Computed values

RhPtAl2 (space group P4/mmm) by PBEsol → volume 13.7 Å^3/atom
D022 TiAl3, uniaxial strain ∥ [110]: -1% by PBEsol → ⟨ε⊥⟩ 0.107 %
ordered Mg0.5Zn0.5O (space group R3m), uniaxial strain ∥ [11-20]: +2.25% by rigid-ion Morse (force field) → volume 11.9 Å^3/atom
MoSeTe (space group R3m) by PBE+D3(BJ) → elastic tensor component C13 21.08 GPa, elastic tensor component C33 61.40 GPa, elastic tensor component C44 23.92 GPa, isotropic Poisson ratio (VRH) 0.217
Ga3As2Sb (space group I-4m2) by LDA → volume 23.9 Å^3/atom
sodium niobium selenide (NaNbSe2) (space group P63/mmc) by PBEsol → lowest optical phonon frequency at Γ (imaginary shown as negative) 39.53 cm⁻¹, mean phonon thermal conductivity κph at a temperature of 300 K 8.721 W m⁻¹ K⁻¹, basal-plane (⊥ c) lattice thermal conductivity at room temperature 11.11 W m⁻¹ K⁻¹, c-axis component of the lattice thermal conductivity tensor at room temperature 3.952 W m⁻¹ K⁻¹, directionally averaged lattice thermal conductivity at room temperature without isotope scattering 9.019 W m⁻¹ K⁻¹
rutile RuO2, +2% biaxial strain parallel to (001) by LDA → calculated energy band gap 0.00 eV; vs observed: unstrained RuO2 (P42/mnm): band gap 0 eV (a metal, no gap)
hcp Ti, -3.6% biaxial strain parallel to (0001) by GFN1-xTB (tight binding) → strain energy Es 42.46 meV/atom, average in-plane stress (σxx + σyy)/2 (tensile > 0) -11.30 GPa